First-principles data

Compound	Case	Method	Result	lab value
cubic boron phosphide	-1.5% (111) biaxial strain	PBEsol+D3(BJ)	harmonic mean of the directional hole effective masses 0.284 m₀; strain-induced change in total energy 7.840 meV per atom; average of the two in-plane principal stresses (tension taken as positive) -7.498 GPa	-
wurtzite zinc sulfide	-	PBEsol+D3	harmonic mean of the directional hole effective masses 0.433 m₀	hole mass = 0.49 m_e (in the basal plane, top)